Calculated properties

crystal  symmetry  case  observed  theory  remark  average volume per atom [Å³ per atom]
LaYAl2O6  R32  -2% uniaxial strain along [0001]  -  r²SCAN  -  10.4
hexagonal LiO  P63/mmc  +1.6% uniaxial strain along [11-20]  unstrained LiO (P63/mmc): volume = 8.37 Å³/atom (diffraction)  GGA-PBE  -  8.4
TaNb₂P₃  C2  -  -  PET-OMAD-S (machine-learned potential)  -  15.5
ordered Cd₀.₅Zn₀.₅S₀.₇₅Se₀.₂₅  P3m1  under uniaxial strain of +2.4% in the [1-100] direction  -  GGA-PBEsol  -  22.9
YScN₂  I4₁/amd  -  -  LDA  -  12.5
ordered SnS₀.₅Se₁.₅  C2  -  -  GGA-PBE  doubtful: it relaxed to a cell whose proportions differ from the given one's by over 8%  33.6
SbTe  P-3m1  -  -  PBE+D2  -  31.6
ordered Sc₀.₅Ga₀.₅BN₂  Amm2  under uniaxial strain of +1% in the [010] direction  -  PET-MAD-S 1.6 (machine-learned potential)  -  9.1